Calculated properties

When MgZrGa2 (P4/mmm) is calculated with r2SCAN, from the optical spectrum, the free-carrier plasma frequency ωp is 5.50 eV.

We ran DFT-HSE06 on IrSb₂ (P2₁/c) and found that its calculated direct gap Eg^dir is 1.12 eV.

When Al₄GaSb₅ (Imm2) is calculated with r2SCAN+rVV10, the calculated band gap Eg is 1.27 eV. Experimentally, Al0.8Ga0.2Sb (alloy, F-43m) has a band gap of 1.49 eV (300 K, cast ingot, p-type 8.6e17 to 2.8e18 cm-3, optical).

We ran DFT-r2SCAN on HfMoNb₂ (Immm) and found that its shear modulus of elasticity is 57 GPa and its modulus of elasticity is 154 GPa.

We ran AMSET, without screening, in r2SCAN with spin-orbit coupling on BCa₃O₃P (P6₃/mmc) (temperature: 600, carriers: electrons, doping: 19) and found that its μn at 600 K from AMSET is 3 cm²/(V s), its AMSET-predicted Seebeck coefficient α at 600 K for 10¹⁹ cm⁻³ electron doping is -479 uV/K and its peak n-type thermoelectric power factor S²σ at 600 K from AMSET is 5.4 μW/(cm K²).

When Bi₂CaTe₄ (R3̄m) is calculated with DFT-HSE06, the cell volume per atom is 35.9 Å^3/atom.

When K4ZnW3O12 (P-1) is calculated with DFT-HSE06, the cell volume per atom is 18.4 Å^3/atom. In the lab, it shows a volume of 17.56 Å³/atom (diffraction).

When the (211) surface of MgO₄PtZn (Imma) is calculated with DFT-r2SCAN, the surface energy σ is 1.59 J m-2.

We ran r2SCAN, static, by perturbation theory on AgAlHg₂S₄ (I4̄) and found that its maximum co-polarised NLO coefficient d in the static limit is 39.15 pm/V and its powder average of the second-order non-linear coefficient d at zero frequency is 28.65 pm/V.

We ran DFT-HSE06 on wurtzite-derived Mg₂N₃P (temperature: 300) and found that its largest principal value of the lattice thermal conductivity tensor at 300 K (HSE06, phonon BTE) is 32.47 W/m-K, its isotopically pure mean κL at 300 K (HSE06, BTE) is 29.12 W/m-K, its proportion of heat-carrying phonon scattering due to 4-phonon interactions at 300 K (Peierls-Boltzmann equation, HSE06 hybrid functional) is 5.8 %, its phonon mean-free-path at a normalised accumulated thermal conductivity of 0.5 at 300 K (Peierls–Boltzmann equation, HSE06) is 109.1 nm, its phonon thermal conductivity along a at 300 K from the BTE with HSE06 force constants is 23.25 W/m-K and its bb component of the lattice thermal conductivity tensor at 300 K (BTE with HSE06 force constants) is 29.45 W/m-K.

We ran DFT-r2SCAN on Y3IrGa3 (Cmcm) and found that its formation energy is -0.79 eV atom⁻¹.

When Bi₄O₁₂Si₃ (I4̄3d) is calculated with DD-r2SCANH with spin-orbit coupling, the calculated band gap Eg is 5.82 eV. In experiments on it, the optical gap is 4.35 eV (single crystal, transmission cut-off wavelength).

When BeMgP₄Si₂ (I4̄) is calculated with r2SCAN's bands fitted to HSE06's (with spin-orbit coupling), the input bandgap (HSE06+SOC) is 1.95 eV.

When As₃GeInZn (Cm) is calculated with r2SCAN+rVV10, the hyperbolic window width ΔE is 0.00 eV, the chroma C* is 1, the CIELAB L* is 68, the a* (+ red, − green) is 0.00, the b* is 1 and the flat-surface solar absorptance is 63 %.

We ran DFT-r2SCAN on SrIn2O4 (Pnma) and found that its D_calc is 6.81 g/cm3, its energy above the lowest-energy combination of other phases is -65 meV/atom and its cohesive energy of the solid is 4.81 eV atom⁻¹.

We ran PBEsol, harmonic on pyrite-type Se₂Zn and found that its softest optical mode frequency at q = 0 in GGA-PBEsol (negative if unstable) is 56 cm-1, its PBEsol maximum zone-center phonon frequency without the nonanalytic term is 262 cm-1, its lowest cell-doubling zone-boundary phonon frequency from PBEsol (imaginary frequencies given as negative) is 51 cm-1, its most negative imaginary-mode wavenumber calculated with the PBEsol functional (0 if none) is 0 cm-1, its highest phonon frequency calculated with PBEsol is 262 cm-1 and its centroid of the PBEsol phonon density of states is 133 cm-1.